When CsAlO2 (Fd-3m) is measured, the volume is 16.60 Å³/atom (diffraction).
Task: estimate the mBEEF result for CsAlO₂ (space group No. 141).
Answer: atomic volume 17 A^3/atom

Task: estimate the DD-RSH-CAM result for ZrAs₂O₆F₂ (space group No. 164).
Answer: calculated E_g (direct) 8.570 eV